WC-type WN ((0001)-plane biaxial strain: +1%) was studied in GGA-PBE, where its volume per atom equals 10.5 Å³ per atom. In experiments on unstrained WN (P-6m2), the volume is 10.23 Å³/atom (diffraction). cubic La3YTi4O12 (Im-3m, cubic) was studied in PET-OMat-S (machine-learned potential), where its volume per atom equals 12.3 Å³ per atom. Within GGA-PBEsol, Mo2Re2ZnAl (Cm) (+3.6% biaxial strain in the (100) plane) is found to have a volume per atom of 15.0 Å³ per atom. Within GGA-PBE, monoclinic Ga6AlN7 (C2/m, monoclinic) is found to have a volume per atom of 9.5 Å³ per atom. Within LDA, CdZrCSe (P3m1) (-1% uniaxial strain along [0001]) is found to have a volume per atom of 21.1 Å³ per atom. WMoN2 (Cc) (-3% biaxial strain in the (001) plane) was studied in r²SCAN, where its volume per atom equals 9.8 Å³ per atom. Within SevenNet-0 (machine-learned potential), tetragonal Ba4PbO5 (I4/mmm, tetragonal) is found to have a volume per atom of 21.3 Å³ per atom. cubic Pd (Fm-3m, cubic) was studied in AM05, where its volume per atom equals 14.5 Å³ per atom. Measurements on it find a volume of 14.75 Å³/atom (diffraction). Within MACE-MPA-0 (machine-learned potential), monoclinic RuPdGe2 (P21, monoclinic) ((001)-plane biaxial strain: +1.2%) is found to have a volume per atom of 15.1 Å³ per atom. Within GGA-PBE, TbMn6Ge6 (P6/mmm) is found to have a volume per atom of 14.6 Å³ per atom. Within PET-MAD-S 1.6 (machine-learned potential), trigonal GaInAsSb (P3m1, trigonal) is found to have a volume per atom of 28.7 Å³ per atom. trigonal Ru6Ir (P-3m1, trigonal) was studied in PW91, where its volume per atom equals 14.0 Å³ per atom. Within GGA-PBE, Ba2ZrTe4 (I4/mmm) (-0.8% biaxial strain in the (001) plane) is found to have a volume per atom of 39.2 Å³ per atom. trigonal Pt2SSe2Te (P3m1, trigonal) was studied in PBE+D3(BJ), where its volume per atom equals 20.5 Å³ per atom. Within PET-OMat-S+D3(BJ) (machine-learned potential), tetragonal Ba2ZrTiO6 (P4/mmm, tetragonal) ((110)-plane biaxial strain: +2%) is found to have a volume per atom of 14.3 Å³ per atom. Within SevenNet-0 (machine-learned potential), rhombohedral Hf6TiC7 (R-3m, rhombohedral) is found to have a volume per atom of 12.3 Å³ per atom. Within PET-OMat-S (machine-learned potential), tetragonal HfZrSiGeO8 (I-4m2, tetragonal) is found to have a volume per atom of 11.5 Å³ per atom. Within GGA-PBEsol, Cs2PbCuBr6 (Fm-3m) is found to have a volume per atom of 32.3 Å³ per atom. Within SevenNet-l3i5+D3(BJ) (machine-learned potential), monoclinic HfO2 (P21/c, monoclinic) is found to have a volume per atom of 11.5 Å³ per atom. In experiments on it, the volume is 11.53 Å³/atom (diffraction). tetragonal SiS2 was studied in PBEsol+D3(BJ), where its volume per atom equals 20.1 Å³ per atom. In the lab, it shows a volume of 21.34 Å³/atom (diffraction). B1 ScN was studied in PW91, where its volume per atom equals 11.5 Å³ per atom. When ScN (Fm-3m) is measured, the volume is 11.39 Å³/atom (diffraction). Within PBEsol+D3(BJ), trigonal Te (P3221, trigonal) ((0001)-plane biaxial strain: +1.6%) is found to have a volume per atom of 30.5 Å³ per atom. As measured, unstrained Te (P3121) has a volume of 33.99 Å³/atom (diffraction). Within r2SCAN+rVV10, NbSn2S6 (P-3m1) (at 6 GPa) is found to have a volume per atom of 19.4 Å³ per atom. Within PET-MAD-S 1.6 (machine-learned potential), tetragonal Pb3HgSnS5 (I4mm, tetragonal) is found to have a volume per atom of 25.9 Å³ per atom. Within GGA-PBEsol, orthorhombic Hf4ZrCN4 (Imm2, orthorhombic) ((001)-plane biaxial strain: -0.8%) is found to have a volume per atom of 11.5 Å³ per atom. orthorhombic GdPdCd4 (Cmcm, orthorhombic) was studied in PBE+U, where its volume per atom equals 23.2 Å³ per atom. tetragonal IrO2 (P42/mnm, tetragonal) was studied in LDA, where its volume per atom equals 10.3 Å³ per atom. Experimentally, IrO2 (P42/mnm) has a volume of 10.68 Å³/atom (diffraction). Within GGA-PBEsol, hexagonal InAlN2 (P-6m2, hexagonal) is found to have a volume per atom of 12.6 Å³ per atom. tetragonal CoO (I-4m2, tetragonal) was studied in GGA-PBEsol, where its volume per atom equals 10.5 Å³ per atom. In experiments on CoO (Fm-3m), the volume is 9.71 Å³/atom (diffraction). Within AM05, rhombohedral Na2I3 (R-3c, rhombohedral) (external pressure of 8 GPa) is found to have a volume per atom of 27.6 Å³ per atom. cubic Cr3Si (Fm-3m, cubic) was studied in PET-OMat-S (machine-learned potential), where its volume per atom equals 11.8 Å³ per atom. As measured, Cr3Si (Pm-3n) has a volume of 11.81 Å³/atom (diffraction). orthorhombic SnTe (Cmcm, orthorhombic) was studied in rev-vdW-DF2, where its volume per atom equals 31.8 Å³ per atom. In experiments on SnTe (Fm-3m), the volume is 31.45 Å³/atom (diffraction).